Simulation summary

alpha-GeSe by optB86b-vdW -> volume per atom 23.3 Å³ per atom; vs experimental value: volume 22.91 Å³/atom (diffraction)
cubic UO2 by RPBE -> total magnetic moment per atom 0.67 Bohr magnetons per atom
Sc2Co intermetallic [#140] by vdW-DF-cx -> unit-cell parameter a 6.217 Å, cell parameter along the c axis 5.561 Å; vs experimental value: a = 6.374, c = 5.616 Å (CuAl2 type)
thallium mercury sulfide (Tl2Hg3S4) [#15] by MS2 -> E_form -0.21 eV atom⁻¹
vanadium oxide (V6O13) [#12] by vdW-DF3-opt2 -> volume per atom 11.4 Å³ per atom; vs experimental value: volume 11.49 Å³/atom (diffraction)
alpha-NiS [P63/mmc] by r2SCAN+D4 -> unit-cell parameter a 3.451 Å, cell parameter along the c axis 5.379 Å; vs experimental value: a = 3.42, c = 5.3 Å (β, B8)
KB3O5 [#14] by HSE06+D3 -> calculated minimum direct energy gap 7.08 eV
alpha-As2Te3 [#12] by PBE+D3 -> unit-cell parameter a 14.075 Å, unit-cell edge length b 4.033 Å, cell parameter along the c axis 9.746 Å, unit-cell angle β 96.25 degrees; vs experimental value: a = 14.342, b = 4.016, c = 9.89 Å (300 K, powder X-ray diffraction, on the paper's own axes)
In4(P2S6)3 [P21/c], on the r2SCAN+rVV10 structure by an optimally tuned hybrid with spin-orbit coupling -> calculated E_gap 3.03 eV
BaSm2CuO5 [Pnma] by RPBE -> εs 28.8; vs experimental value: static permittivity 19.6 (ceramic, at 11.36 GHz)
sphalerite (ZnS) by r2SCAN+D4 -> volume per atom 19.4 Å³ per atom; vs experimental value: volume 20.51 Å³/atom (diffraction)
bromargyrite (AgBr) by PBE -> unit-cell parameter a 5.841 Å; vs experimental value: a = 5.774 Å (fcc)
gallium bromide (GaBr3) [#14] by PBEsol -> unit-cell parameter a 8.989 Å, unit-cell edge length b 5.790 Å, cell parameter along the c axis 11.035 Å, unit-cell angle β 107.60 degrees
benitoite-type TiBaSi3O9 by r²SCAN -> E_form -3.20 eV atom⁻¹
β-PdH by r2SCAN+rVV10 -> E_form -0.08 eV atom⁻¹
barium manganese fluoride (BaMnF4) [#36] by r²SCAN -> bulk elastic modulus 58 GPa
barium lanthanum indium sulfide (BaLa2In2S7) [#55] by vdW-DF-cx -> unit-cell parameter a 11.507 Å, unit-cell edge length b 12.286 Å, cell parameter along the c axis 4.055 Å
stannite ZnCu2GeSe4 [#121] by r²SCAN -> E_form -0.44 eV atom⁻¹
cubic perovskite TlMnCl3 [Pm-3m] by r²SCAN -> volume per atom 25.0 Å³ per atom
α-MgH2 by PET-MAD (a learned potential that was trained on r2SCAN), at its own relaxed structure and not DFT's -> volume per atom 10.0 Å³ per atom; vs experimental value: volume 10.27 Å³/atom (diffraction)
C15 Cr2Nb [#227] by PBEsol -> volume per atom 13.5 Å³ per atom; vs experimental value: volume 14.13 Å³/atom (diffraction)
manganese bromide (MnBr2) [#164] by HSE06 (remark: in its own antiferromagnetic order) -> total magnetic moment per atom 0.00 Bohr magnetons per atom
rock-salt SnTe by optB88-vdW -> C33 120 GPa, C44 16.2 GPa, C66 16.2 GPa; vs experimental value: C44 11.72 GPa (298 K)
Cs2In2(Te4O10)(TeO3)2 [P-1] by HSE06+D3 -> unit-cell parameter a 5.780 Å, unit-cell edge length b 7.699 Å, cell parameter along the c axis 11.189 Å, unit-cell parameter α 79.19 degrees, unit-cell angle β 89.48 degrees, lattice angle γ 69.41 degrees